First-principles data

MnO₃Sr in Pm3̄m, no. 221, at 4.5 GPa by GGA-PBEsol => bulk modulus K 208 GPa [observed: MnO3Sr (6-layer polytype, P63/mmc) at ambient pressure: bulk modulus = 143.7 GPa (powder, synchrotron XRD in diamond anvil cell)]
GaAlAsBi in Pmm2 by PET-OMAD-S (machine-learned potential) => bulk modulus K 51 GPa
LaPt₂Sn in P4/mmm, no. 123 by GGA-PBE => bulk modulus K 102 GPa
Cu₂FP in P4̄m2, no. 115 by SevenNet-0 (machine-learned potential) => bulk modulus K 95 GPa
Ca3Mg3N4 in P2/m by PET-OMat-S (machine-learned potential) => bulk modulus K 74 GPa
K in Fm-3m by PET-OMAD-S (machine-learned potential) => bulk modulus K 3 GPa [observed: K (Im-3m): bulk modulus = 3.2 GPa (300 K)]
AlGaIn₂N₄ in P4̄2m, no. 111 by GGA-PBE => bulk modulus K 149 GPa
β-AlCo by GGA-PBE (remark: doubtful) => bulk modulus K 180 GPa [observed: bulk modulus = 162 GPa]
AgLaO₄Ti in I4mm, no. 107 by SevenNet-l3i5 (machine-learned potential) => bulk modulus K 132 GPa
As₂Ga₃P in P3m1, no. 156 by GGA-PBE => bulk modulus K 66 GPa
FeMn₃NiPd₃ in Imm2, no. 44 by PET-OMat-S (machine-learned potential) (remark: not the ground state) => bulk modulus K 130 GPa
beta-InSe by LDA => bulk modulus K 34 GPa [observed: InSe (3-layer polytype, R3m): bulk modulus = 24 GPa (single crystal, single-crystal X-ray diffraction under pressure)]
OSYb₂ in P4/mmm, no. 123 by GGA-PBE => bulk modulus K 78 GPa
Ge₂PdPt in Pmc2₁, no. 26 by SevenNet-l3i5 (machine-learned potential) => bulk modulus K 121 GPa
Al₃As₄Ga₅P₄ in Cm, no. 8 by GFN1-xTB (tight binding) => bulk modulus K 58 GPa
Cu₂GaInO₄ in P3̄m1, no. 164 by MACE-MPA-0 (machine-learned potential) => bulk modulus K 129 GPa